Computed values

Task: estimate the DFT-r2SCAN result for BaMnAu2 (space group P4/mmm).
Answer: calculated band gap 0.0 eV

Q: What does PET-OMat-S (machine-learned potential) give for Mn3CoNi2P3 (space group Amm2)?
A: The bulk modulus is 161 GPa.

As measured, unstrained CdTe (F-43m) has a highest zone-centre phonon of 141 cm⁻¹ (Raman scattering).
Task: estimate the SevenNet-0 (machine-learned potential) result for wurtzite CdTe (space group P63mc) (under biaxial strain of +0.5% in the (0001) plane) (remark: without LO-TO splitting).
Answer: top optical phonon 128 cm⁻¹

Task: estimate the Stillinger-Weber (force field) result for Zn4SSeTe2 (space group P3m1).
Answer: elastic constant C44 27.33 GPa, Poisson's ratio (Hill average) 0.324, longitudinal speed of sound in a polycrystal 5.013 km/s, transverse speed of sound in a polycrystal 2.556 km/s and elastic Debye temperature 291.9 K

Q: What does DFT-PBE give for Sn2GeSi (space group Pm) (+3.6% shear strain between [010] and [100])?
A: The mean distance to the nearest neighbour is 2.547 Å, the shortest distance from Sn to its first shell of neighbours is 2.616 Å and the longest distance from Sn to its first shell of neighbours is 2.893 Å.

Q: What does r²SCAN+rVV10 give for AlBNSb (space group Cm)?
A: The density of states within about 0.2 eV of the Fermi level is 0.217 states/eV per atom.

Task: estimate the DFT-PBEsol result for PbGa2Te4 (space group I-4m2) (at 3 gigapascals).
Answer: volume 28 Å³ per atom

Task: estimate the DFT-PBEsol result for Li2RhIn (space group F-43m).
Answer: density 6.379 g/cm³, mean distance to the nearest neighbour 2.695 Å, lattice constant a 6.224 Å and mean distance from the In site to its 8 nearest neighbours 2.695 Å

Task: estimate the DFT-PBEsol result for TaNb4C5 (space group P-6m2).
Answer: volume 11 Å³ per atom

Task: estimate the DFT-r2SCAN result for SnSi4C (space group P3m1) (under biaxial strain of -1.6% in the (0001) plane).
Answer: density of states within about 0.2 eV of the Fermi level 0.213 states/eV per atom and mean in-plane stress, positive in tension -2.375 GPa

Q: What does MACE-MPA-0 (machine-learned potential) give for fergusonite LaNbO4 ((010) plane strained biaxially by +1%, remaining dimensions unchanged)?
A: The energy relative to the unstrained cell is 2.446 meV/atom and the mean in-plane stress, positive in tension is 2.646 GPa.

Task: estimate the MACE-MPA-0 (machine-learned potential) result for Ta3Nb2C5 (space group C2/m) (+2% biaxial strain in the (001) plane, other dimensions held).
Answer: energy relative to the unstrained cell 22.89 meV/atom and mean in-plane stress, positive in tension 15.33 GPa